Crystal, Symmetry, System, Theory, Remark, Result, expt.
BaSrF4, R-3m, -, optB88-vdW, -, elastic stiffness coefficient c33 117.5 GPa; elastic stiffness coefficient c44 32.04 GPa; ν_VRH 0.325; polycrystalline P-wave velocity 5.011 km s⁻¹; vt (polycrystal) 2.550 km s⁻¹; elastic Debye temperature θD 325.5 K, -
HfSSe, P3m1, -, PBE+D3(BJ), -, elastic stiffness coefficient c33 43.99 GPa; elastic stiffness coefficient c44 12.73 GPa, -
SiSn, R-3m, -, DFT-PBE, -, elastic stiffness coefficient c33 116.5 GPa; elastic stiffness coefficient c44 31.57 GPa; ν_VRH 0.227; calculated Vickers hardness (empirical relation) 5.512 GPa; polycrystalline P-wave velocity 4.862 km s⁻¹; vt (polycrystal) 2.888 km s⁻¹, -
wurtzite MgO, -, -, DFT-PBEsol, -, elastic stiffness coefficient c33 105.0 GPa; elastic stiffness coefficient c44 61.56 GPa; ν_VRH 0.339; polycrystalline P-wave velocity 7.715 km s⁻¹; vt (polycrystal) 3.811 km s⁻¹; elastic Debye temperature θD 558.9 K, "MgO (Fm-3m): Poisson's ratio 0.18 (295 K, Voigt-Reuss-Hill average of measured elastic constants); MgO (cubic, Fm-3m): Debye temperature 950 K (single crystal); MgO (periclase, Fm-3m): longitudinal speed of sound 9.68 km/s, transverse speed of sound 6.01 km/s"
Sc2GaN3, P-3m1, in the unit cell of Sc2AlN3, DFT-PBEsol, -, elastic stiffness coefficient c33 476.4 GPa; elastic stiffness coefficient c44 114.2 GPa, -
wurtzite ZnS, -, -, PBEsol+D3, -, elastic stiffness coefficient c33 166.8 GPa; elastic stiffness coefficient c44 29.05 GPa; ν_VRH 0.324; polycrystalline P-wave velocity 5.578 km s⁻¹; vt (polycrystal) 2.849 km s⁻¹; elastic Debye temperature θD 358.0 K, "C33 140 GPa (single crystal, ultrasonic), C44 28.6 GPa, Poisson's ratio 0.31 (single crystal); ZnS (cubic, F-43m): Debye temperature 315 K (300 K); ZnS (sphalerite, F-43m): longitudinal speed of sound 5.38 km/s, transverse speed of sound 2.56 km/s (mean value for mineral)"
TiMoS4, P-6m2, -, GFN1-xTB (tight binding), doubtful: it relaxed to a cell whose proportions differ from the given one's by over 8%, elastic stiffness coefficient c33 81.52 GPa; elastic stiffness coefficient c44 3.41 GPa; ν_VRH 0.349, -
S, P3221, -, DFT-PBEsol, -, elastic stiffness coefficient c33 120.1 GPa; elastic stiffness coefficient c44 7.30 GPa; ν_VRH 0.255, "S (amorphous, glassy): Poisson's ratio 0.379 (273 K)"